formula, space group, system, method, remark, result, measured
intermetallic Ti2VNb2Cr2, C2/m, -, MACE-MPA-0 (machine-learned potential), -, V/N 15.3 Å³/atom, -
Pd3RhNi4As2P2, I4mm, -, DFT-PBEsol, -, heat of formation -0.47 eV per atom, -
(010)-oriented intermetallic NiAgIn2 surface, Imm2, 6.5 Å thin film, DFT-PBEsol, doubtful: the cell's symmetry or starting geometry may have kept it from a lower structure, DOS within ~0.2 eV of E_F 0.465 states/eV per atom, -
VSe2 (vanadium selenide), Cmcm, -, DFT (LDA), -, calculated band-gap energy 0.00 eV, -
La2Cu3GaGe4 (lanthanum copper gallium germanide), P-4m2, "Cu_Ge^{0} (site 1 of 3), periodic cell with 30 atoms", DFT-PBEsol, -, DOS within ~0.4 eV of E_F 0.308 states/eV per atom, -
AlB2-type HfB2, -, "Mn_Hf, 1 of 8 replaced", PET-OMat-S (machine-learned potential), -, substitutional energy 3.21 eV, -
MnSiGe, Fmm2, -, RPA@PBEsol, doubtful: it includes the strain energy of another functional's geometry, enthalpy of mixing ΔH_mix from the I4/mmm end members MnSi2 and MnGe2 30.88 meV per atom, -
CaIrO3, R-3, -, TASK, -, net spin moment 0.20 μB per atom, "CaIrO3 (Cmcm): saturation moment per atom = 0.008 μB (polycrystal, 5 K, SQUID magnetometry)"
(100)-oriented intermetallic CaMgBi surface, I4/mmm, 6.8 Å thin film, DFT-PBEsol, -, electron work function 3.62 eV, -
kesterite Cu2ZnGeS4, I-4, "Ni substituting for Cu (site 2 of 2), 12.5% Ni", DFT-HSE06, -, calculated largest E_g near the Fermi energy 1.858 eV; calculated energy of the lowest unoccupied state relative to the highest occupied state 1.858 eV; total magnetization of the cell 1 μB; highest spin moment of any atom 0.936 μB, "undoped Cu2ZnGeS4 (kesterite, I-4): band gap = 1.85 eV (direct)"
O3-LiTiS2, -, "Br_S, doped with 12.5% bromine", DFT (LDA), -, DOS within ~0.4 eV of E_F 0.569 states/eV per atom, -
La2Rh4AgSb3 (lanthanum rhodium silver antimonide), P-4m2, -, DFT-r2SCAN, -, a 4.398 angstrom; lattice parameter c 11.00 angstrom, -
Ti8C2N3, C2/m, -, DFT-r2SCAN, -, a 10.48 angstrom; b-axis length 6.044 angstrom; lattice parameter c 5.174 angstrom, -
Nb6MnAl, Pm-3, -, DFT-PBEsol, -, a 5.081 angstrom, -
(100)-oriented intermetallic HfTa6Mo2 surface, C2/m, 9.8 Å thin film, SCAN+rVV10, -, electron work function 4.03 eV, -
MgZnSSe, Pm, -, PET-OMat-S (machine-learned potential), -, heat of formation -1.03 eV per atom, -